Task: estimate the HSE06 result for Ni2PdS4 (Cmmm, No. 65) (at 6 GPa).
Answer: calculated Eg 0.0 eV

Task: estimate the HSE06 result for 1T-palladium ditelluride (ε = +2% along [11-20], all other strain components zero).
Answer: calculated Eg 0.0 eV
In experiments on unstrained PdTe2 (P-3m1), the band gap is 0 eV (a metal, no gap).

Task: estimate the HISS result for YNi3Al2 (Cmmm, No. 65) (fixed YNi3Ga2 cell).
Answer: calculated Eg 0.0 eV

Q: What does DSH give for Na2AgBi (Cmcm, No. 63)?
A: The calculated Eg is 0.7 eV.